DFT results

1. rhombohedral Sb (R-3m), -1% biaxial strain in the (0001) plane: r²SCAN volume 31.3 Å³/atom [observed: unstrained Sb (R-3m): volume = 30.20 Å³/atom (diffraction)]